First-principles data

[DFT (r2SCAN)] In₂Ga₃P₅ in Cm, No. 8: mean atomic volume = 22 Å^3/atom
[PET-OMat-S (machine-learned potential)] hexagonal NbSi₂: VRH shear modulus G = 122.8 GPa, modulus of elasticity (Hill average) = 297.3 GPa, C11 = 321.4 GPa, C12 = 72.83 GPa, C13 = 93.18 GPa, C33 = 387.9 GPa; vs expt.: shear modulus 153.2 GPa (single crystal, resonant ultrasound spectroscopy), Young's modulus 362.8 GPa (single crystal, resonant ultrasound spectroscopy), C11 380.2 GPa (single crystal, resonant ultrasound spectroscopy), C12 75.9 GPa (single crystal, resonant ultrasound spectroscopy), C13 88.3 GPa (single crystal, resonant ultrasound spectroscopy), C33 468 GPa (single crystal, resonant ultrasound spectroscopy)
[PET-OMat-S (machine-learned potential)] Ni₅Ge in C2/m, No. 12, (100) plane strained biaxially by -1%: mean atomic volume = 11 Å^3/atom
[r2SCAN+D3(BJ)-ATM] HfTiGa4Al6 in I-42m: N(E) within ~0.4 eV of EF = 0.382 states/eV per atom
[DFT (r2SCAN)] B₅PAs₃Sb in R3m, No. 160, (0001) plane strained biaxially by -1%: mh* (harmonic average over directions) = 0.284 m_e, E(ε) − E(0) = 3.322 meV/atom, average in-plane stress (tensile positive) = -3.737 GPa
[DFT (r2SCAN)] Hg₄ZnSeTe₄ in I-4m2, No. 119, (001) plane strained biaxially by -1%: strain perpendicular to the (001) plane = 1.341 %
[DFT-PBEsol] MgZnSi in P63/mmc: C33 = 56.54 GPa, C44 = 17.50 GPa, Hill-averaged Poisson ratio = 0.315, vL (polycrystal) = 5.137 km s⁻¹, polycrystalline shear wave velocity = 2.668 km s⁻¹, elastic Debye temperature θD = 342.3 K
[DFT-PBEsol] HgMoO4 in P2/c (remark: without LO-TO splitting): highest Γ-point phonon frequency = 831 cm⁻¹
[PBEsol+DMFT] Pd₃Ga in P6₃/mmc, No. 194: theoretical E_gap = 0.0 eV
[PET-MAD-S 1.6+D3(BJ) (machine-learned potential)] InAlCl₆ in C2, No. 5, under uniaxial strain of +1.5% in the [100] direction: E(ε) − E(0) = 0.845 meV/atom, axial stress under uniaxial loading (tensile positive) = 0.732 GPa
[revTPSS] Mg₂Al in C2/c, No. 15: N(E) within ~0.2 eV of EF = 0.439 states/eV per atom
[PBEsol+SOC] CoNi₂Pd in P4/mmm, No. 123, (001) plane strained biaxially by -1%: net magnetization = 0.8 μB per atom
[DD-RSH-CAM] K₂AgBr₇ in I4/mmm, No. 139: theoretical E_gap = 1.4 eV
[hybrid DFT (HSE06)] PtSeO₄ in Cmcm, No. 63, in the unit cell of NiSeO₄: theoretical smallest direct gap = 1.841 eV
[hybrid DFT (HSE06)] Sr2AuCuP2 in P-6m2: formation energy from the elements = -0.9 eV/atom
[hybrid DFT (HSE06)] Sc₄AuAg₂Al in R-3m, No. 166, in the unit cell of Sc₄AuAg₂In: C33 = 157.6 GPa, C44 = 34.60 GPa, Hill-averaged Poisson ratio = 0.292, vL (polycrystal) = 4.534 km s⁻¹, polycrystalline shear wave velocity = 2.457 km s⁻¹, elastic Debye temperature θD = 297.9 K